rock-salt strontium oxide by PBE+D3 -> lattice parameter along the a axis 5.149 Å [experiment: a = 5.16 Å (cubic)]
B1 lithium chloride by vdW-DF3-opt2 -> ωTO(Γ) 204 cm-1 [experiment: zone-centre TO phonon = 191 cm⁻¹ (table mostly at 300 K)]
cubic rubidium calcium fluoride by rVV10 -> theoretical minimum direct energy gap 6.36 eV [experiment: band gap = 10.9 eV]
orthorhombic iron disilicide by r2SCAN -> average volume per atom 12.2 Å³/atom [experiment: volume = 12.54 Å³/atom (diffraction)]
monoclinic silver orthovanadate by revTPSS -> lattice parameter along the a axis 9.692 Å, unit cell dimension b 5.052 Å, c-axis lattice parameter 10.204 Å, lattice parameter β 114.89 deg [experiment: a = 10.188, b = 4.975, c = 10.201 Å (single crystal, 153 K, single-crystal X-ray diffraction, on the paper's own axes)]
Bi2 Ge3 O9 [P63/m] by B3LYP -> incompressibility 34 GPa
B2 LuIr [Pm-3m] by r2SCAN+D3 -> average volume per atom 18.3 Å³/atom [experiment: volume = 18.46 Å³/atom (diffraction)]
MoB-type tungsten monoboride by PET-OMAD, Reuss's bound at 300 K, on a structure that the potential relaxed and DFT didn't -> incompressibility 299 GPa [experiment: bulk modulus = 381 GPa (powder, radial X-ray diffraction in a diamond anvil cell to 36 GPa)]
Na3Li(SO4)2·6H2O [R3c] by BEEF-vdW -> isotropic shear modulus 14.7 GPa, E_iso 37.7 GPa, aggregate Poisson's ratio 0.285, c11 49.8 GPa, c12 20.1 GPa, c13 17.2 GPa
chalcopyrite zinc silicon phosphide by rev-vdW-DF2 -> lattice parameter along the a axis 5.394 Å, c-axis lattice parameter 10.504 Å [experiment: a = 5.4, c = 10.44 Å]
Na2 O12 Se4 Zn3 [C2/c] by HSE06+D3 -> theoretical VBM–CBM gap 5.18 eV
RbBiGeS4 [P21/c], on the r2SCAN+rVV10 structure by evGW0 -> theoretical minimum direct energy gap 3.23 eV
Ba2 Ga1 Te5 Y1 [Cmc21], at the r2SCAN+rVV10 geometry by G0W0 from r2SCAN, plus r2SCAN's shift by spin-orbit coupling -> theoretical VBM–CBM gap 1.26 eV [experiment: band gap = 1.08 eV (powder, diffuse reflectance)]
CdI2-type VCl2 [P-3m1] by r2SCANh -> V spin magnetic moment ms 2.48 μB
full-Heusler Mn2VGa by vdW-DF3-opt2 -> magnetic moment 0.49 μB/atom [experiment: saturation moment per atom = 0.415 μB (L2_1)]
CeB4 [P4/mbm] by r2SCAN+rVV10 -> magnetic moment 0.03 μB/atom